DFT results

compound; symmetry; functional; unit-cell parameter a [Å]; lattice constant b [Å]; c [Å]; expt.
B6 Lu2 Ni3; Cmmm, orthorhombic; DFT (PBE); 7.624; 8.565; 3.424; a = 7.63, b = 8.625, c = 3.439 Å (diffraction, on the paper's own axes)